We ran GGA-PBEsol on Hf2As2S in P-3m1 and found that its mean atomic volume is 21 Å^3/atom.
We ran GGA-PBEsol on beta-Li3Sb ((111) biaxial strain, ε = +2.4%) and found that its mean atomic volume is 18 Å^3/atom. In experiments on unstrained Li3Sb (Fm-3m), the volume is 17.75 Å³/atom (diffraction).
When Li2TaNbO6 in P4/m (external pressure of 3 GPa) is calculated with GGA-PBE, the mean atomic volume is 11 Å^3/atom.
We ran GGA-PBE on CaBe2Ge2 in P4/nmm and found that its mean atomic volume is 16 Å^3/atom. Experimentally, it has a volume of 16.03 Å³/atom (diffraction).
When In2GeSiO7 in Cm is calculated with GGA-PBEsol, the mean atomic volume is 12 Å^3/atom.
We ran PET-OMat-S (machine-learned potential) on B2 NiMn in Pm-3m and found that its mean atomic volume is 12 Å^3/atom. In experiments on it, the volume is 13.23 Å³/atom (diffraction).
We ran GGA-PBEsol on Fe2PtNi in Cmmm ((010) biaxial strain, ε = -3%) and found that its mean atomic volume is 12 Å^3/atom.
We ran PBE+D3(BJ) on Al2NP in P-6m2 (at 6 GPa) and found that its mean atomic volume is 15 Å^3/atom.